Calculated properties

Formula; Space group; System; Functional; Atomic volume [Å^3/atom]; measured
HfW₂NbSi₄; No. 6; -; r2SCAN+SOC; 15; -
MgCd₃SeTe₃; No. 156; -; PBEsol; 32; -
zinc(II) selenide; -; -; LDA; 21; volume = 22.55 Å³/atom (diffraction)
molybdenum diarsenide; No. 187; -; SCAN; 19; MoAs2 (C2): volume = 16.77 Å³/atom (diffraction)
KCaBr3; R-3; -; HSE06; 37; -
La₂NiTe; No. 166; -; PET-OMat-S (machine-learned potential); 30; -
1T-platinum(IV) sulfide; -; +3% equibiaxial strain in (101̄0); rVV10; 20; unstrained PtS2 (P-3m1): volume = 18.26 Å³/atom (diffraction)
KGaH; No. 166; -; MACE-MPA-0 (machine-learned potential); 22; -
CrWCu₈; No. 10; -; PBEsol; 12; -
FrRb3TeSe; I212121; -; r2SCAN+rVV10; 49; -
RbCsPtC2; P3m1; -; HSE06; 28; -
InAlSe₂; No. 62; -; PET-OMat-S (machine-learned potential); 30; -
KAgAlF₆; No. 5; -; PBEsol; 16; -
Be₂SeTe; No. 122; -; r2SCAN+D3(BJ); 19; -
η-AuSn4; Ccce; -; OFR2; 25; AuSn4 (Aea2): volume = 24.84 Å³/atom (diffraction)
MoPt₂; No. 227; -; PET-OMat-S (machine-learned potential); 16; MoPt2 (Immm): volume = 15.06 Å³/atom (diffraction)